Crystal & Symmetry & Case & lab value & Theory & Remark & Result \\
\hline
Zr$_2$MoAu & P4/mmm, tetragonal & - & - & WC & without LO-TO splitting & highest phonon wavenumber at q = 0 (without LO–TO splitting) 231 cm-1 \\
RuCu$_2$Al$_2$ & Cm, monoclinic & - & - & HSE06 & - & atomic volume 13.1 A^3/atom \\
PtSi$_2$ & Fm$\bar{3}$m, cubic & - & - & PET-OMAD-S (machine-learned potential) & - & atomic volume 15.9 A^3/atom \\
CdIn$_2$GeN$_4$ & I$\bar{4}$2m, tetragonal & - & - & r²SCAN & without LO-TO splitting & highest phonon wavenumber at q = 0 (without LO–TO splitting) 708 cm-1 \\
zinc blende CdSe & - & - & CdSe (P63mc): volume = 28.05 Å³/atom (diffraction) & PET-OMat-S (machine-learned potential) & - & atomic volume 29.9 A^3/atom \\
Cs$_4$TlCl$_5$ & I4, tetragonal & under uniaxial strain of +2.4% in the [100] direction & - & HSE06 & - & theoretical band gap E$_g$ 5.25 eV \\
RbICl2 & R-3m & - & - & r²SCAN & - & lattice parameter along the a axis 6.144 Å; c lattice constant 12.40 Å; ρ 3.480 g cm⁻³; mean nearest-neighbour (NN) spacing 2.814 Å; average distance from Cl to the nearest atom 2.559 Å \\
RbAgC$_2$ & P4/mmm, tetragonal & - & - & PBE0 & - & theoretical band gap E$_g$ 4.37 eV \\
ScZrZn$_6$ & P$\bar{6}$m2, hexagonal & - & - & r²SCAN & - & atomic volume 16.0 A^3/atom \\
InMoO$_4$F & C2/m, monoclinic & P = 1.5 GPa & - & r²SCAN & - & lattice parameter along the a axis 8.925 Å; b lattice parameter 7.085 Å; c lattice constant 7.528 Å; ρ 4.458 g cm⁻³; mean nearest-neighbour (NN) spacing 1.856 Å; minimum first-shell coordination distance d$_{min}$ of Mo 1.758 Å \\
CaMgAgY & F$\bar{4}$3m, cubic & under uniaxial strain of +1.2% in the [110] direction & - & HSE06 & without LO-TO splitting & highest phonon wavenumber at q = 0 (without LO–TO splitting) 222 cm-1 \\
PdGe & P2$_1$3, cubic & P = 10 GPa & - & r²SCAN & - & density of states N(E) averaged over approximately E$_F$ ± 0.2 eV 0.292 states/eV per atom \\